Calculated properties

Crystal  Space group  System  Method  Result  experiment
TaSnCu2Te5  P1  -  r²SCAN+rVV10  magnetic moment 0.00 μB/atom  -
BiMnRhSe4  C2/m  -  r²SCAN+rVV10  formation energy per atom -0.56 eV atom⁻¹  -
NiSi2O5  P2/c  -  r²SCAN+U  D_calc 3.44 g/cm3; energy relative to the most stable decomposition products 48 meV per atom  -
Fe16Ti3Zr4Sc  P3m1  -  DFT-r2SCAN  magnetic moment 1.18 μB/atom  -
CoYGe  P-62m  -  DFT-r2SCAN  formation energy per atom -0.60 eV atom⁻¹  -
HgCu  Pm-3m  -  r²SCAN+rVV10  magnetic moment 0.00 μB/atom  -
beta-MnO2  -  transition: Néel  r²SCAN+U fit to orders  Weiss temperature θ from a fit to spin-configuration energies -178 K  Curie-Weiss temperature = -783 K (β (rutile), single crystal, Curie-Weiss fit above the Néel temperature, magnetic susceptibility)
TaN  P-6  -  DFT-r2SCAN  average volume per atom 11.1 Å³ per atom  TaN (P6/mmm): volume = 11.31 Å³/atom (diffraction)
Fe2Ni2BaN4  P-1  -  DFT-r2SCAN  average volume per atom 12.9 Å³ per atom  -
LiAlSnSe4  I-4  -  HSEsol  formation energy per atom -0.86 eV atom⁻¹  -
Ti6NiN7 (12-32)  R-3  -  DFT-r2SCAN  surface energy per unit area 1.44 J/m²  -
FeOCl  Pmmn  -  r²SCAN+U  magnetic moment 0.00 μB/atom  -